With GGA-PBEsol, we obtain for Fe9Ge (C2/m) a minimum first-shell coordination distance d_min of Fe of 2.406 Å and a longest Fe bond length in the first coordination shell of 2.904 Å.

With MACE-MPA-0 (machine-learned potential), we obtain for MoPd8 (I4/mmm) (-0.75% biaxial strain in the (001) plane) a V/N of 15.3 Å3/atom.

With DFT-LDA, we obtain for Ba2BrLiO6 (Fm-3m, #225) (remark: without LO-TO splitting) a highest optical phonon frequency at Γ of 598 cm^-1.

With LAK, we obtain for sudburyite (PdSb) (P63/mmc) a D(E) averaged from about 0.2 eV below to about 0.2 eV above EF of 0.460 states/eV per atom and an average Fermi velocity of 7.946 10⁵ m/s.

Calculations on Hg3S4Zn (Amm2, #38) with Stillinger-Weber (force field) yield a V/N of 23.7 Å3/atom.

Calculations on CuInS3Sr (Cmcm, #63) (-1.5% strain applied along the [001] axis) with r²SCAN yield an elastic strain energy of 1.159 meV/atom and a σ_uniaxial (tensile > 0) of -1.134 GPa.

With GGA-PBEsol, we obtain for Sn3Ge2Pb7 (P3m1) a D(E) averaged from about 0.4 eV below to about 0.4 eV above EF of 0.252 states/eV per atom.

With DFT-LDA, we obtain for OsS2Br12 (C2/m) (remark: doubtful: it includes the strain energy of another functional's geometry) a formation energy from the elements of -0.39 eV atom⁻¹.

Calculations on Ba4Pt (Pm-3m, #221) with DFT-LDA yield a V/N of 44.6 Å3/atom.

With MACE-MPA-0 (machine-learned potential), we obtain for EuHg2 (P6/mmm, #191) a V/N of 28.0 Å3/atom. In the lab, EuHg2 (P6/mmm) shows a volume of 26.42 Å³/atom (diffraction).

With r²SCAN, we obtain for CaF5Fe (Immm, #71) (remark: doubtful) a harmonic average of the effective mass of holes over crystal directions of 2.215 m_e.

With HSE, we obtain for CuGaMnS3 (P1, #1) (spin spiral with a rotation angle of 90°) a magnetic moment per atom of 0.00 μ_B/atom.